DFT results

Be₂PN₃ [Cmc2₁] was studied in AFQMC on cohesion (with the RPA's size correction), where its AFQMC atomization energy per atom equals 5.368 eV atom⁻¹ and its proportion of the cohesion energy arising from correlation effects equals 37 %.

Hg₄SiS₆ [Cc] was studied in r²SCAN, where its calculated bandgap energy equals 0.72 eV.

sodium antimony hexafluoride [Fm3̄m] was studied in r²SCAN, where its elastic shear modulus equals 11 GPa and its tensile modulus equals 28 GPa.

Experiment gives Nb5Ga3 (I4/mcm) a formation enthalpy of -212 kJ/mol (powder, high-temperature direct synthesis calorimetry). Within r²SCAN, Nb₅Ga₃ [I4/mcm] (nonmagnetic calculation) is found to have an E_form of -0.40 eV atom⁻¹.

Within r²SCAN, LiFe3Ni12 [P4/mmm] is found to have an E_form of -0.09 eV atom⁻¹.

CrVW₂O₈ [Cmmm] was studied in r2SCAN+U, where its volume equals 10.8 A^3/atom.

Within r²SCAN, the (101) facet of ZrMnSi [Pnma] is found to have a vacuum work function of 3.57 eV.

Within r²SCAN, Ti₆CN [P3̄1c] is found to have a bulk modulus K of 159 GPa.

Cs2AgAlF6 [Fm-3m] was studied in r²SCAN, where its elastic shear modulus equals 14 GPa and its tensile modulus equals 38 GPa.

MgFeGe₂O₆ [C2/c] was studied in r2SCAN+U, where its calculated bandgap energy equals 1.30 eV.

Within derived from diffusion Monte Carlo on cohesion (with LDA's fixed nodes) and from the RPA on formation and cohesion (on r2SCAN's orbitals), Sr₅CaO₆ [C2/m] is found to have a cohesive energy missed by the RPA of 0.25 eV atom⁻¹.

Within PBEsol+DMFT at 600 K with a fixed double counting, nickeline (NiAs) [P63/mmc] is found to have a magnetic-ion PDOS normalized to the total DOS at the poorer DMFT gap edge (0 when the gap is absent or determined by a wide band) of 0.00 %.

ReMn₂B [Cmcm] was studied in r2SCAN+DMFT at 600 K with a fixed double counting, paramagnetic, where its band gap of the paramagnetic state from DMFT equals 0.0 eV.

Al₃O₃N [R3̄m] was studied in diffusion Monte Carlo on cohesion (with LDA's fixed nodes, against r2SCAN), where its diffusion Monte Carlo correction to the cohesive energy equals 0.01 eV atom⁻¹.

Within r2SCAN+U, CaV₄O₆ [P2₁/m] (remark: not an altermagnet) is found to have a maximum spin polarization of the current over all directions of 0.00 %, a maximum altermagnetic splitting ΔE_max of 0.00 eV and a mean altermagnetic spin-splitting energy ⟨ΔE⟩ of 0.000 eV.

Within HSE06, Ca₂InSbN₄ [Pmn2₁] is found to have a calculated min. direct gap of 1.98 eV.